First-principles data

Within DFT-PBE, W3MoO12 [Pmm2] (-2.4% uniaxial strain along [010]) is found to have a lattice parameter a of 5.410 Å, a unit-cell edge length b of 10.44 Å, a c of 4.049 Å, a mass density of 6.092 g/cc, an average nearest-neighbor distance of 1.825 Å and a d_min(O–first shell) of 1.714 Å.
CsRb₃Cr₂F₁₂ [P4̄m2] was studied in PBE+U, where its lattice parameter a equals 6.319 Å and its c equals 8.702 Å.
zinc-blende GaN [F4̄3m] ((001) biaxial strain, ε = -0.75%) was studied in MACE-MPA-0 (machine-learned potential), where its cell volume per atom equals 11.6 Å3/atom. As measured, unstrained GaN (P63mc) has a volume of 11.52 Å³/atom (diffraction).
Al₃AsSb₂ [Imm2] was studied in PET-OMAD-S (machine-learned potential), where its isotropic shear modulus μ (Hill approximation) equals 30.85 GPa and its modulus of elasticity (Hill average) equals 78.17 GPa.